WGeO$_{4}$ (#13) by DFT (PBE) → atomic volume 14.5 A^3/atom
FePt2Ni (P4/mmm) by r2SCAN meta-GGA → atomic volume 13.5 A^3/atom
Cd2SSe (P4/mmm), +1% biaxial strain in the (001) plane by PET-MAD-S 1.6 (machine-learned potential) → atomic volume 21.8 A^3/atom
orthorhombic tridymite (SiO2) (C2221) by DFT (PBEsol) → atomic volume 15.3 A^3/atom [measured: volume = 15.08 Å³/atom (diffraction)]
In$_{2}$AlNSb$_{2}$ (#119), (001) biaxial strain, ε = -3% by DFT (PBEsol) → atomic volume 25.1 A^3/atom
aluminum(III) oxide (#160), uniaxial strain ∥ [11$\bar{2}$0]: -1.5% by DFT (PBE) → atomic volume 9.3 A^3/atom [measured: unstrained Al2O3 (R-3c): volume = 8.50 Å³/atom (diffraction)]
BaPb$_{2}$As$_{2}$O$_{8}$ (#1), (010) biaxial strain, ε = +1% by SevenNet-l3i5 (machine-learned potential) → atomic volume 16.5 A^3/atom
AlB2-type ScB2 (P6/mmm), +2% uniaxial strain along [11-20] by SevenNet-l3i5 (machine-learned potential) → atomic volume 10.2 A^3/atom [measured: unstrained ScB2 (P6/mmm): volume = 10.08 Å³/atom (diffraction)]
NaLiNbO$_{2}$ (#156) by MACE-MPA-0 (machine-learned potential) → atomic volume 13.3 A^3/atom
NiAs-type PtBi (P63/mmc) by DFT (PBEsol) → atomic volume 22.6 A^3/atom [measured: volume = 22.13 Å³/atom (diffraction)]
clausthalite (lead monoselenide), uniaxial strain ∥ [110]: +1.6% by RPBE → atomic volume 31.2 A^3/atom [measured: unstrained PbSe (Fm-3m): volume = 28.71 Å³/atom (diffraction)]
Zn$_{2}$Si$_{2}$C$_{3}$ (#160) by SevenNet-l3i5 (machine-learned potential) → atomic volume 11.3 A^3/atom
tetradymite-type Bi$_{2}$SeTe$_{2}$ (#166) by rev-vdW-DF2 → atomic volume 32.8 A^3/atom
In2GaN3 (P-3m1) by PW91 → atomic volume 12.1 A^3/atom
In$_{6}$NP$_{3}$Sb$_{2}$ (#156) by r2SCAN meta-GGA → atomic volume 26.8 A^3/atom
rock salt lithium bromide (#225) by SCAN → atomic volume 20.6 A^3/atom [measured: volume = 20.81 Å³/atom (diffraction)]
hafnium titanate (#59), at 15 GPa by DFT (PBE) → atomic volume 9.9 A^3/atom
YSb$_{2}$BN$_{4}$ (#8), at 6 GPa by r2SCAN+rVV10 → atomic volume 13.1 A^3/atom
AlBAs$_{2}$ (#38) by PBE+D4 → atomic volume 20.2 A^3/atom
ZrSnSe4 (P2/m), at 4 GPa by DFT-LDA → atomic volume 22.8 A^3/atom
copper monoxide (#131), (001) biaxial strain, ε = +1% by DFT-LDA → atomic volume 10.6 A^3/atom [measured: unstrained CuO (C2/c): volume = 10.11 Å³/atom (diffraction)]
Ge$_{2}$SiC (#156), at 1.5 GPa by GFN1-xTB (tight binding) → atomic volume 17.5 A^3/atom
SnSiO4 (Pmn21), -1% biaxial strain in the (001) plane by rigid-ion Morse (force field) → atomic volume 10.0 A^3/atom
Sb$_{2}$AlAs$_{3}$ (#156) by PET-OMat-S (machine-learned potential) → atomic volume 32.2 A^3/atom